Calculated properties

NbTa₂Te₄ (Pm); PET-MAD-S 1.6 (machine-learned potential); atomic volume: 26.1 A^3/atom
GaInTe₃ (P6₁); GGA-PBEsol; atomic volume: 32.8 A^3/atom
Pt₄Ti₂HfSb₄ (Fmm2); GGA-PBEsol (remark: doubtful: it relaxed to a cell whose proportions differ from the given one's by over 8%); atomic volume: 21.5 A^3/atom
LiO2 (Pa-3), at 5 GPa; GGA-PBEsol; atomic volume: 8.4 A^3/atom; vs experiment: LiO2 (Fm-3m) at ambient pressure: volume 8.59 Å³/atom (diffraction)
Li₂AgPSe₄ (I4̄2m); WC; atomic volume: 22.8 A^3/atom
PbNiH₆ (R3̄m), -2.4% biaxial strain in the (10-10) plane; GGA-PBEsol; atomic volume: 8.4 A^3/atom
ZnTiSc₂N (P4/mmm), -4.5% uniaxial strain along [001]; GGA-PBEsol; atomic volume: 15.0 A^3/atom
Cu3Au-type SnNi₃; LDA; atomic volume: 12.0 A^3/atom; vs experiment: volume 13.03 Å³/atom (diffraction)